formula	space group	case	functional	remark	result	lab value
Cu5 Pd1	P-62m	keeping the PdZn5 lattice	r2SCAN+D3(BJ)-ATM	-	density of states within about 0.2 eV of the Fermi level 0.355 states/eV per atom	-
Hg4AsP7	P1	-	PET-OMat-S (machine-learned potential)	-	transverse speed of sound in a polycrystal 2.011 km/s; elastic Debye temperature 230.1 K	-
O4 S1 Sr1	I41/amd	-	SG4	-	calculated band gap 5.75 eV	-
Ge4Sn2S4TeSe	Cm	-	PBEsol	-	shortest distance from Ge to its first shell of neighbours 2.588 Å; longest distance from Ge to its first shell of neighbours 2.922 Å	-
Ba1 N1 Nd3	Pm-3m	-	HISS	-	net magnetic moment 2.31 μB per atom	-
Cs5HBr3F	Cm	-	r2SCAN+D3(BJ)-ATM+SOC	-	calculated band gap 3.51 eV	-
zinc-blende CoN	-	-	MN12-L	-	density of states within about 0.2 eV of the Fermi level 0.771 states/eV per atom; mean Fermi velocity 4.553 10⁵ m/s	-
Cd1 Sn1 Te2	P3m1	+3% equibiaxial strain in (0001)	rVV10	-	energy relative to the unstrained cell 9.721 meV/atom; mean in-plane stress, positive in tension 1.331 GPa	-
Hf4 Ti1	R-3m	-	LDA	-	density of states within about 0.2 eV of the Fermi level 1.815 states/eV per atom; largest spin moment on one atom 0.000 μB	-
Ca1 Mg1 O6 Ti2	R3	-	HSE06	doubtful	hole mass (harmonic mean over directions) 2.035 m_e	-
Co1 Cu2 In1 Pd1	P3m1	-	r2SCAN	not the ground state; without LO-TO splitting	highest zone-center phonon frequency 258 cm⁻¹	-
Ge2 N2 O1	I4/mmm	-	PBEsol	-	lowest optical phonon at the zone centre (negative if imaginary) 85.15 cm⁻¹	-
Tl2Pb2S3	C2/m	-	rVV10	-	mean electron effective mass 0.19 electron masses	-
Cl6 Cs2 Li1 Sc1	Fm-3m	-	HSE06	-	volume 27.6 Å³ per atom	Cl6 Cs2 Li1 Sc1 (R-3m): volume = 27.66 Å³/atom (diffraction)
ScZrP	P4/nmm	-	MACE-MPA-0 (machine-learned potential)	-	shear modulus (Hill average) 56.46 GPa; Young's modulus (Hill average) 144.5 GPa; elastic constant C11 149.8 GPa; elastic constant C12 96.24 GPa; elastic constant C13 66.29 GPa; elastic constant C33 232.8 GPa	-
PbSiP2	I-42d	-	RPA@r2SCAN	-	formation energy -0.04 eV per atom	-